Simulation summary

compound  space group  case  method  remark  result  expt.
rock-salt cadmium telluride  Fm3̄m  -  GGA-PBEsol  without LO-TO splitting  highest optical phonon frequency at Γ 85 cm^-1  CdTe (F-43m): highest zone-centre phonon = 141 cm⁻¹ (Raman scattering)
WMoS₄  -  two-dimensional crystal, uniaxial strain εyy = -1%, y in-plane and ⊥ shortest lattice vector  GFN1-xTB (tight binding)  -  energy relative to the unstrained structure 0.910 meV/atom; uniaxial membrane stress (negative in compression) -0.978 N/m  -